Simulation summary

WC predicts that CaMnWO6 (P312) (remark: doubtful: it includes the strain energy of another functional's geometry) has a formation energy per atom of -2.32 eV per atom.
MS-PBEl gives lanthanum titanium trioxide (P6_3/mmc) (remark: doubtful) an electronic density of states near the Fermi level (within about 0.2 eV) of 0.244 states/eV per atom.
PBEsol predicts that Zr2OsCo (R-3m) ((110) plane strained biaxially by +3%) (remark: not the ground state) has a cell volume per atom of 17.0 A^3/atom.
HSEsol gives La2NiSb (Pnma) a cell volume per atom of 26.8 A^3/atom.
MACE-MPA-0+D3(BJ) (machine-learned potential) gives C12H24MnN6O2S4 (P21/c) (at 2 GPa) a cell volume per atom of 9.9 A^3/atom. Experiment gives C12H24MnN6O2S4 (P21/c) at ambient pressure a volume of 10.80 Å³/atom (200 K, diffraction).
EAM (force field) predicts that Pt5Ag (P-62m) (remark: without LO-TO splitting) has a highest-frequency Γ mode without LO–TO splitting of 180 1/cm.
HSE06+D3 predicts that HfSe3 (Cmcm) (+0.5% biaxial strain in the (010) plane) has a longest Hf bond length in the first coordination shell of 2.864 Å and an εzz (z normal to the (010) plane) of -0.247 %.
vdW-DF-cx gives D019 MoCo3 an electronic density of states near the Fermi level (within about 0.2 eV) of 0.863 states/eV per atom, a DOS spin polarization near EF of -1.97 % and a maximum site-projected spin moment of 0.281 Bohr magnetons.
rev-vdW-DF2 predicts that CuInSb (I4mm) (on the lattice of AgInSb) (remark: doubtful) has a Fermi velocity averaged over the Fermi surface of 8.372 10⁵ m/s.
PET-OMAD-S (machine-learned potential) gives Ru6CuRhAl16 (C2/m) ((001) plane strained biaxially by +2%) a cell volume per atom of 14.0 A^3/atom.
B3LYP predicts that ordered Sn0.25Ge0.75Te (Pmmm) has a computed direct gap Eg,dir of 0.422 eV.
PBEsol predicts that chromium (Fm-3m) has a cell volume per atom of 11.4 A^3/atom. Measurements on it find a volume of 12.46 Å³/atom (diffraction).
LDA predicts that Zr4PbCdC2 (P-6m2) (remark: doubtful: it includes the strain energy of another functional's geometry) has a formation energy per atom of -0.69 eV per atom.
r2SCAN+rVV10 predicts that RbPb2F5 (I4/mmm) has a cell volume per atom of 17.6 A^3/atom.
rev-vdW-DF2 gives Sn2Te3 (R-3m) ((0001) plane strained biaxially by +1.2%) an electronic density of states near the Fermi level (within about 0.2 eV) of 0.563 states/eV per atom and an average in-plane stress (σxx + σyy)/2 (tensile > 0) of 0.371 GPa.
PET-OMat-S (machine-learned potential) gives ZrTiV3Fe (R3m) a shear modulus (VRH average) of 46.46 GPa, a VRH-averaged elastic modulus E of 126.4 GPa, an elastic tensor component C11 of 203.8 GPa, an elastic tensor component C12 of 104.9 GPa, an elastic tensor component C13 of 130.1 GPa and an elastic tensor component C33 of 229.3 GPa.
r2SCAN predicts that Ta2Ag9Ni (I4/mmm) (I4/mmm order with 67% unlike pairs) has a volumetric mass density of 11.25 g/cm3, an average nearest-neighbor distance of 2.848 Å, an a-axis length of 5.865 Å and a lattice parameter c of 23.88 Å.
BEEF-vdW gives CoPtAl2 (P1) (remark: doubtful: it includes the strain energy of another functional's geometry) a formation energy per atom of -0.69 eV per atom.
HSE06 predicts that SrMnCl4 (P2/m) (uud state) has a computed band-gap energy of 4.98 eV.
HSE06 gives ordered PbS0.4Se0.4Te0.2 (C2/m) (remark: doubtful: it includes the strain energy of another functional's geometry) a formation energy per atom of -0.54 eV per atom.
LDA gives K2CaCl4 (I4/mmm) a directionally averaged hole effective mass (harmonic mean) of 1.998 mₑ.
PBEsol+SOC predicts that ReTe2Cl12 (P-1) (uniaxial strain ε = +2.4% along [001]) has a maximum site-projected spin moment of 2.067 Bohr magnetons and a largest magnitude of the atomic orbital moment μL of 0.078 Bohr magnetons.
TASK gives magnesium telluride (P4_2/mnm) (uniaxial strain ε = -1% along [100]) a threshold energy for strong absorption (10 per micrometer) of 5.331 eV, a power reflection coefficient at 589 nm of 11.43 %, a real part of the complex refractive index at 589 nm of 2.021, an imaginary part of the refractive index at 589 nm of 0.000, a real part of the complex refractive index at 193 nm of 2.872 and an imaginary part of the refractive index at 193 nm of 1.862.
TM predicts that MgSc2SnN4 (Pmm2) has a cell volume per atom of 13.4 A^3/atom.
MACE-MPA-0 (machine-learned potential) gives La2Pt3ZnSb4 (P-4m2) a minimum optical phonon frequency ω_min at the Γ point (imaginary modes negative) of -58.25 1/cm.
r2SCAN gives NiCuF6 (R-3) (remark: doubtful) a computed band-gap energy of 0.00 eV.
PET-OMat-S+D3(BJ) (machine-learned potential) predicts that CClN (Pmmn) (at 3 GPa) has a cell volume per atom of 16.4 A^3/atom. Measurements on CClN (Pmmn) at ambient pressure find a volume of 21.63 Å³/atom (diffraction).
HSE06+D3(BJ) predicts that Cu2Te (Cmcm) (+1% biaxial strain in the (010) plane) has a computed band-gap energy of 0.00 eV. When unstrained Cu2Te (phase not stated) is measured, the optical gap is 1.08 eV.
PBEsol gives Mg3LaZr2 (P4/mmm) a shear modulus (VRH average) of 25.89 GPa, a VRH-averaged elastic modulus E of 67.17 GPa, an elastic tensor component C11 of 69.66 GPa, an elastic tensor component C12 of 47.11 GPa, an elastic tensor component C13 of 46.50 GPa and an elastic tensor component C33 of 78.10 GPa.
rev-vdW-DF2 gives Al6Se5S (P3m1) an elastic tensor component C33 of 34.65 GPa, an elastic tensor component C44 of 8.95 GPa, a Poisson's ratio νH in the Hill approximation of 0.249 and a directionally averaged hole effective mass (harmonic mean) of 0.454 mₑ.
SevenNet-0 (machine-learned potential) predicts that tetragonal barium tungstate ((100) plane strained biaxially by -1%) has a cell volume per atom of 17.5 A^3/atom.
PBEsol predicts that Ni3Cu5 (P4mm) has an electronic density of states near the Fermi level (within about 0.2 eV) of 0.933 states/eV per atom.